Calculated properties

ordered Mg0.8Cd0.2S [I-4m2] by GGA-PBE => hole mass (harmonic mean over directions) 0.771 m_e
AsCl2KSn [P-6m2] by PET-OMat-S (machine-learned potential) => formation energy -0.95 eV per atom
KLuS2 [R-3m], at 1 GPa by GGA-PBE => change in volume -2.080 %
N2Sr2Zn [I4/mmm], -1% biaxial strain in the (001) plane by GGA-PBE => volume 19.1 Å³ per atom [experiment: unstrained N2Sr2Zn (I4/mmm): volume = 19.24 Å³/atom (diffraction)]
Ni2Pd [Immm], +1% biaxial strain in the (010) plane by SevenNet-l3i5 (machine-learned potential) => volume 12.6 Å³ per atom
ordered Cd0.4Zn0.6Se0.8Te0.2 [Imm2], +3% biaxial strain in the (001) plane by PET-OMAD-S+D3(BJ) (machine-learned potential) => volume 25.2 Å³ per atom
CaLiSb [P4/nmm], +3% biaxial strain in the (001) plane by GW (G0W0 from PBE) => calculated smallest direct gap 1.792 eV
ordered Hf0.5Zr0.5O2 [P-4m2] by GGA-PBE => lattice constant a 3.612 Å, lattice constant c 5.263 Å, density 8.071 g/cm³, mean distance to the nearest neighbour 2.076 Å
Rb2Te [Fm-3m], on the lattice of K2Te by DFT-LDA => bulk modulus 26 GPa
ordered GaSe0.5S0.5 [P-3m1] by PBE+D3(BJ) (remark: without LO-TO splitting) => highest zone-center phonon frequency 336 cm⁻¹ [experiment: GaSe0.5S0.5 (alloy, layered hexagonal, P63/mmc): highest zone-centre phonon = 340 cm⁻¹ (Raman spectroscopy)]
Sc4SeTe2 [R-3m], -3% biaxial strain in the (0001) plane by GGA-PBE => density of states within about 0.2 eV of the Fermi level 0.916 states/eV per atom
VGeSi [I4mm] by PET-MAD-S 1.6 (machine-learned potential) (remark: without LO-TO splitting) => highest zone-center phonon frequency 332 cm⁻¹
hexagonal CrSi2 by r2SCAN+rVV10 => elastic constant C33 464.2 GPa, elastic constant C44 171.9 GPa, Poisson's ratio (Hill average) 0.183, longitudinal speed of sound in a polycrystal 9.427 km/s, transverse speed of sound in a polycrystal 5.872 km/s, elastic Debye temperature 852.5 K [experiment: C33 = 385.2 GPa (single crystal), C44 = 149.1 GPa (single crystal), Poisson's ratio = 0.18, Debye temperature = 793 K (single crystal, from elastic constants, from the single-crystal elastic constants of Nakamura)]
B6CoMo9 [I4/m] by GGA-PBE => lattice constant a 5.757 Å, lattice constant c 11.06 Å
C3Si2Zr [P63mc] by GGA-PBE => mean electron effective mass 0.50 electron masses
CuPt-type In0.5Ga0.5P, at 1 GPa by MACE-MPA-0 (machine-learned potential) => lowest optical phonon at the zone centre (negative if imaginary) 67.01 cm⁻¹
Na2Ca6BiSbO12 [R-3] by GGA-PBE => hole mass (harmonic mean over directions) 2.513 m_e
Br6Cs5Rb [P2/m] by GGA-PBE (remark: without LO-TO splitting) => highest zone-center phonon frequency 88 cm⁻¹
C7NbTa6 [Immm], -1% biaxial strain in the (010) plane by r2SCAN meta-GGA => volume 10.9 Å³ per atom
ordered Na0.5Li0.5TaS3 [R3] by MACE-MPA-0 (machine-learned potential) => formation energy -0.92 eV per atom
ordered InP0.5As0.5 [P3m1] by HSE03 => calculated band gap 0.48 eV
ordered W0.5Mo0.5N [Pmma], +2.4% biaxial strain in the (010) plane by GGA-PBE (remark: doubtful) => energy relative to the unstrained cell 25.81 meV/atom
ordered Cd0.6Hg0.2Mg0.1Zn0.1Te [Pm], -1% biaxial strain in the (001) plane by PBE+D4 => calculated smallest direct gap 0.250 eV
B33 PtZr by GGA-PBEsol => volume 18.7 Å³ per atom [experiment: PtZr (Pm-3m): volume = 18.13 Å³/atom (diffraction)]
MnPtTe2 [Pmma], +2% uniaxial strain along [100] by vdW-DF-cx => density of states within about 0.2 eV of the Fermi level 0.656 states/eV per atom, spin polarisation near the Fermi level -18.24 %, largest spin moment on one atom 3.259 μB
B4Co2NiPt [Pm] by GGA-PBEsol => volume 8.4 Å³ per atom
GeO16TiZr6 [C2], -2.4% biaxial strain in the (001) plane by r2SCAN meta-GGA => volume 10.9 Å³ per atom
As2Se3 [C2/m], +1.5% biaxial strain in the (100) plane by HSE06@PBE (remark: doubtful: the step to a band edge, which was taken from another method's bands, may not hold here) => calculated band gap 0.91 eV [experiment: unstrained As2Se3 (amorphous): optical gap = 1.76 eV (Tauc plot)]
Ga2AlN2Sb [P3m1] by SevenNet-0 (machine-learned potential) (remark: without LO-TO splitting) => highest zone-center phonon frequency 559 cm⁻¹
BiSbTe3, freestanding sheet by r2SCAN meta-GGA => ionization potential 5.39 eV
ordered Hf0.5Zr0.5Se2, freestanding sheet, +2.4% biaxial strain in its plane by HSE06@PBE => ionization potential 6.15 eV
HfZrTi2O8 [C222], -1.6% uniaxial strain along [001] by GGA-PBEsol (remark: doubtful) => hole mass (harmonic mean over directions) 2.680 m_e